First-principles data

Q: What does r2SCAN+rVV10 give for Ti3AuSb5 (P-1) (remark: the magnetic order is undecided)?
A: The magnetization M is 0.03 μ_B/atom.

Task: estimate the r²SCAN result for MoAg₂K₈S₈(100) surface (Cc).
Answer: surface energy per unit area 0.21 J m-2

Q: What does r²SCAN give for BaCu3Ga5 (P6/mmm)?
A: The V/N is 20.1 Å³ per atom.

Q: What does r²SCAN give for Mn₃Te₄ (Fd3̄m)?
A: The ΔH_f is -0.47 eV per atom.

Task: estimate the HSE06 result for BeCaO₂ (I4̄2d).
Answer: calculated direct band gap 6.74 eV

Task: estimate the r2SCAN+rVV10 result for AgCu₂P₂ (P1).
Answer: ρ 6.41 g/cc, energy relative to the most stable decomposition products 62 meV per atom, cohesive energy E_c 3.76 eV per atom and electronic DOS g(E_F) 0.20 per eV per atom

Q: What does r²SCAN give for FeCu₆O₈(331) surface (Fm3̄m)?
A: The surface energy per unit area is 0.96 J m-2.

Task: estimate the r²SCAN result for yttrium zirconate(001) surface (P1̄).
Answer: surface energy per unit area 0.87 J m-2

Q: What does r²SCAN give for gallium trichloride (R3̄c)?
A: The V/N is 21.3 Å³ per atom.
In the lab, GaCl3 (C2/m) shows a volume of 29.31 Å³/atom (diffraction).

Q: What does r2SCAN+U give for HfMnLaO₅ (C2)?
A: The max. atomic moment is 3.34 Bohr magnetons, the J_s is 0.00 T and the energy change from FM to the most stable non-FM ordering is -5 meV per magnetic atom.

Q: What does r²SCAN give for SnSrN₂ (R3̄m)?
A: The modulus of rigidity is 80 GPa and the E is 202 GPa.

Q: What does r2SCAN+rVV10 give for barium tantalum oxynitride (Pmc2₁)?
A: The incompressibility is 138 GPa.

Task: estimate the r²SCAN result for Co₉Ta₂Si(202̄1) surface (P3̄m1).
Answer: surface energy per unit area 2.31 J m-2

Q: What does r2SCAN, calibrated give for Be₃₂Co₅Fe₁₀Sc (F4̄3m) (element: Fe)?
A: The Mössbauer isomer shift (IS) of iron-57 is 0.15 mm/s.

Task: estimate the r2SCAN+rVV10 result for Ir₂Pd₂S₅ (Pc).
Answer: magnetization M 0.00 μ_B/atom

Task: estimate the r²SCAN result for Al₅Ag₃₈Ta₈Sc₂₉(001) surface (P4/mmm).
Answer: surface energy per unit area 1.45 J m-2

Q: What does r²SCAN give for MoZrO₄ (P1̄)?
A: The magnetization M is 0.00 μ_B/atom.

Task: estimate the r2SCAN+rVV10 result for MgScPS (Pnma).
Answer: ΔH_f -1.58 eV per atom

Q: What does HSE06 give for AgMn₃AsTe₂ (Imm2)?
A: The calculated direct band gap is 1.18 eV and the calculated band gap including spin-orbit coupling is 0.91 eV.

Task: estimate the r2SCAN+U result for NiGeWO₆ (P321).
Answer: ρ 7.67 g/cc and energy relative to the most stable decomposition products 88 meV per atom

Task: estimate the r2SCAN+U result for VMgBaF₆ (Cccm).
Answer: ΔH_f -3.66 eV per atom

Task: estimate the r2SCAN+U result for IrNi₂O₅ (P1̄).
Answer: ρ 7.73 g/cc and electronic DOS g(E_F) 0.032 per eV per atom

Q: What does G0W0 from HSE06 give for Na₆Cd₂O₈ (P3m1)?
A: The minimum direct G0W0 band gap (HSE06 starting point) is 2.89 eV and the smallest vertical gap relative to the band gap E_g, both from HSE06-based G₀W₀ is 0.00 eV.

Task: estimate the r²SCAN result for SnGaV₂ (Cmmm).
Answer: max. atomic moment 1.99 Bohr magnetons, J_s 0.00 T and absolute spin polarisation at the Fermi level 0.00 %